Simulation summary

Within PBE+U, EuAg2O2 (I41/amd) is found to have an energy of formation of -1.42 eV per atom.
Within LDA, SrAu2S4 (I41/a) is found to have a hole mass (harmonic mean over directions) of 1.638 m_e.
MgZnPI (P3m1, no. 156) (+1.6% (0001) biaxial strain) was studied in r2SCAN, where its volume equals 29.3 Å³ per atom.
Experiment gives Al0.75Ga0.25N (alloy, wurtzite, P63mc) a band gap of 5.25 eV (film, 300 K, deep-UV photoluminescence). GaAl₃N₄ (P4̄3m, no. 215) (-3% (001) biaxial strain) was studied in GW (G₀W₀@PBE), where its theoretical band gap equals 4.63 eV.
Ta2WC3 (C2/m) was studied in PBEsol, where its lattice constant a equals 13.57 Å, its lattice constant b equals 3.120 Å, its lattice constant c equals 6.222 Å, its density equals 15.05 g/cm³, its mean distance to the nearest neighbour equals 2.194 Å and its β of the conventional cell equals 103.1 °.
Within PBE, MnGe3S2Se2 (Imm2) (-1.5% biaxial strain in the (001) plane) is found to have a net moment of 0.62 μB per atom.
Ta₃VO₁₀ (Pm, no. 6) (-1.5% (001) biaxial strain) was studied in r2SCAN, where its hole mass (harmonic mean over directions) equals 2.485 m_e, its energy relative to the unstrained cell equals 6.486 meV/atom and its mean in-plane stress, positive in tension equals -5.459 GPa.
Within PBEsol, Ta4Al3Ru (Im-3m) (on the lattice of Sc4Al3Ru) is found to have a theoretical band gap of 0.00 eV.
SnGe₇Se₈ (Cm, no. 8) was studied in LDA, where its energy of formation equals -0.22 eV per atom.
CoTi (Pm3̄m, no. 221) (at p = 6 GPa) was studied in EAM (force field) (remark: without LO-TO splitting), where its top optical phonon equals 291 cm⁻¹.
ScC₂ (P6/mmm, no. 191) was studied in PBE, where its theoretical band gap equals 0.00 eV.
Within PET-OMat-S (machine-learned potential), a nanosheet of ZrTiTe₄ (+1.2% equibiaxial in-plane strain) is found to have a lowest optical phonon at the zone centre (negative if imaginary) of 56.88 cm⁻¹.